Calculated properties

Within HSE06, Na2Sc2Sb2O (space group I4/mmm) is found to have a calculated band gap of 0.15 eV.
ScCo5Zn7 (space group Imm2) was studied in r²SCAN, where its calculated band gap equals 0.00 eV.
C5H6Br2N2O2 (space group Pnma) was studied in r2SCAN+rVV10, where its calculated band gap equals 3.12 eV.
CaCu5Si2 (space group Immm) was studied in r²SCAN, where its calculated band gap equals 0.00 eV.
Zn2SnSiN4 (space group Pmn21) was studied in HSE06, where its calculated band gap equals 2.56 eV.
La2RhSn6 (space group Amm2) was studied in r²SCAN, where its calculated band gap equals 0.00 eV.
Na2CoSi4O10 (space group P-1) was studied in HSE06, where its calculated band gap equals 4.51 eV.
Within r2SCAN+rVV10, Li3PuCl7 (space group Cm) is found to have a calculated band gap of 1.01 eV.
Within HSE06, TlSe-type InGaSe2 (space group I4/mcm) is found to have a calculated band gap of 0.11 eV.
Ca2BiPtO6 (space group P21/c) was studied in HSE06, where its calculated band gap equals 0.33 eV.
Within GW (G0W0@r2SCAN), hexagonal CoO is found to have a calculated band gap of 1.05 eV.
La3TaPd12 (space group P4/mmm) was studied in r²SCAN, where its calculated band gap equals 0.00 eV.
ZrTeS (space group R3m) was studied in HSE06, where its calculated band gap equals 0.20 eV.
Within HSE06, NbN (space group Fm-3m) is found to have a calculated band gap of 0.00 eV. As measured, it has a band gap of 0 eV (a metal, no gap).
Within HSE06, Al2CS (space group P-4m2) is found to have a calculated band gap of 1.18 eV.
PtGaO4 (space group I41md) was studied in HSE06, where its calculated band gap equals 0.21 eV.
Within HSE06, Ni9S8 (space group C222) is found to have a calculated band gap of 0.00 eV.
Within HSE06, Na3LiNp2Se6 (space group C2/m) is found to have a calculated band gap of 2.21 eV.
Within HSE06, PbPdIrO6 (space group P-31c) is found to have a calculated band gap of 0.57 eV.
C4H6CdClN3O3S (space group P-1) was studied in HSE06, where its calculated band gap equals 6.28 eV.
Within HSE06, BaIr2GaP (space group I4mm) is found to have a calculated band gap of 0.00 eV.
Within GW (G0W0@r2SCAN), CsSH (space group I4/m) is found to have a calculated band gap of 5.94 eV.
Within r²SCAN, TlMgGaO4 (space group R3m) is found to have a calculated band gap of 1.48 eV.
Mg17AgAl11 (space group Cm) was studied in r²SCAN, where its calculated band gap equals 0.00 eV.